DFT results

formula & symmetry & case & experiment & method & remark & volume per atom [Å^3/atom] \\
\hline
In3AlAs4 & Cm & -2% uniaxial strain along [100] & - & PBE & - & 28 \\
HfTa$_{3}$C$_{2}$ & #194 & - & - & MACE-MPA-0 (machine-learned potential) & - & 14 \\
KCoF3 & P4/mmm & - & KCoF3 (Pm-3m): volume 13.49 Å³/atom (diffraction) & PBEsol & - & 13 \\
PdZrS$_{4}$ & #10 & - & - & r2SCAN+rVV10 & - & 21 \\
CoPdNi2Si8 & Cm & at 3 GPa & - & PBEsol & - & 13 \\
SnNiCe & #194 & at 0.5 gigapascals & SnNiCe (Pnma) at ambient pressure: volume 21.77 Å³/atom (diffraction) & PET-OMat-S (machine-learned potential) & - & 22 \\
ordered Sb$_{2}$S$_{1.5}$Se$_{1.5}$ & #6 & under biaxial strain of -1.2% in the (001) plane & - & PBE+D3(BJ) & - & 25 \\
SnMn$_{3}$ & #139 & - & SnMn3 (P63/mmc): volume 15.77 Å³/atom (diffraction) & SevenNet-l3i5 (machine-learned potential) & doubtful: it relaxed to a cell whose proportions differ from the given one's by over 8% & 16 \\
SnGe2O6 & C222 & - & - & MACE-MPA-0 (machine-learned potential) & - & 19 \\
Rb$_4$MoS$_4$ & No. 215 & - & - & PET-OMat-S (machine-learned potential) & - & 34 \\
InHg & #166 & under biaxial strain of -1.2% in the (0001) plane & unstrained InHg (R-3m): volume 24.12 Å³/atom (diffraction) & r2SCAN & doubtful: the k-mesh, or the interpolation on it, may be too coarse & 25 \\
InTl$_{2}$LiF$_{6}$ & #225 & under uniaxial strain of -1% in the [001] direction & - & PET-OMAD-S (machine-learned potential) & - & 15 \\
SnZrPb$_{2}$O$_{6}$ & #99 & - & - & LDA & - & 14 \\
IrNi$_{3}$Ge$_{2}$Si$_{2}$ & #107 & under uniaxial strain of -1% in the [110] direction & - & PBE & - & 13 \\
ordered Sn$_{1.5}$Ge$_{1.5}$N$_{4}$ & #174 & under uniaxial strain of +1% in the [1-100] direction & - & PET-OMAD-S+D3(BJ) (machine-learned potential) & - & 14 \\
AlLa$_{3}$O$_{6}$ & #38 & - & - & PBE & - & 15 \\